Task: estimate the PET-OMat-S (machine-learned potential) result for AlBAs2 (R3m).
Answer: mean lattice thermal conductivity at 300 K 53.50 W/(m K), lattice thermal conductivity across the c axis at 300 K 53.08 W/(m K), lattice thermal conductivity along the c axis at 300 K 54.34 W/(m K) and mean lattice thermal conductivity at 300 K with a single isotope of each element 54.08 W/(m K)

Task: estimate the GGA-PBEsol result for ordered Li2Se0.5S0.5 (R-3m) (1 + 1 superlattice).
Answer: density 2.360 g/cm³, mean distance to the nearest neighbour 2.478 Å, lattice constant a 4.104 Å, lattice constant c 20.09 Å, mean distance from S to its 8 nearest neighbours 2.482 Å and mean distance from Se to its 8 nearest neighbours 2.543 Å

Task: estimate the r²SCAN result for C2NbTi (P4/mmm).
Answer: density of states within about 0.2 eV of the Fermi level 0.303 states/eV per atom and mean Fermi velocity 6.675 10⁵ m/s

Q: What does GGA-PBEsol give for TiHfCN (P3m1) (remark: without LO-TO splitting)?
A: The highest zone-center phonon frequency is 720 cm⁻¹.

Q: What does GGA-PBEsol give for TiSe (P-6m2)?
A: The volume is 16.5 Å³ per atom.
In experiments on TiSe (P63/mmc), the volume is 17.06 Å³/atom (diffraction).

Task: estimate the PBE+D3 result for Al2AsBP2 (I-4m2).
Answer: mean electron effective mass 0.34 electron masses

Task: estimate the rev-vdW-DF2 result for magnesia (MgO) (Fm-3m).
Answer: mean electron effective mass 0.34 electron masses

Task: estimate the GGA-PBEsol result for rock-salt PbTe (Fm-3m) (remark: without LO-TO splitting).
Answer: highest zone-center phonon frequency 45 cm⁻¹
When PbTe (Fm-3m) is measured, the highest zone-centre phonon is 31.46 cm⁻¹ (rocksalt, 296 K, inelastic neutron scattering).

Q: What does HSE06@PBE give for smithsonite (zinc carbonate) (R-3c)?
A: The calculated band gap is 5.83 eV.

Task: estimate the LDA result for β-nickel monoaluminide.
Answer: density of states within about 0.4 eV of the Fermi level 0.415 states/eV per atom

Q: What does GGA-PBEsol give for LiN2P (I-42d) (at 15 GPa)?
A: The hole mass (harmonic mean over directions) is 1.236 m_e.

Task: estimate the GGA-PBEsol result for zinc-blende CdSe (F-43m).
Answer: volume 28.2 Å³ per atom
Measurements on CdSe (P63mc) find a volume of 28.05 Å³/atom (diffraction).

Q: What does GGA-PBEsol give for beta-cristobalite SiO2 (I-42d) (at 2 GPa)?
A: The change in volume is -8.392 %.

Task: estimate the GGA-PBEsol result for ordered NaInSe1.5S0.5 (Cm).
Answer: volume 23.0 Å³ per atom

Q: What does PET-OMat-S+D3(BJ) (machine-learned potential) give for AlGa2NP2 (Cm)?
A: The volume is 16.8 Å³ per atom.

Task: estimate the GGA-PBE result for titanium disilicide (TiSi2) (I4/mcm).
Answer: density of states within about 0.4 eV of the Fermi level 0.892 states/eV per atom